Simulation summary

ilmenite NbLiO₃ was studied in HISS, where its theoretical largest energy gap near the Fermi level equals 6.455 eV and its theoretical HOMO-LUMO gap equals 6.455 eV. In experiments on NbLiO3 (R3c), the band gap is 3.97 eV (optical absorption edge). Within HSEsol, vanadium substituting for W in W₂BaO₆ in C2/m (1 out of 8) is found to have a theoretical largest energy gap near the Fermi level of 1.922 eV, a theoretical HOMO-LUMO gap of 0.765 eV, a total spin magnetic moment of the cell of 1 Bohr magnetons and a largest on-site spin moment of 1.248 Bohr magnetons. Si(Sn)⁰ in SnGe₁₄Si in P3m1 (64-site supercell) was studied in HSE06 hybrid DFT, where its theoretical largest energy gap near the Fermi level equals 0.361 eV and its theoretical HOMO-LUMO gap equals 0.361 eV. Within HSE06 hybrid DFT, Ca(Ag) in SnZnAg₂S₄ in I4̄2m (1 out of 8) is found to have a theoretical largest energy gap near the Fermi level of 1.164 eV and a theoretical HOMO-LUMO gap of 0.000 eV.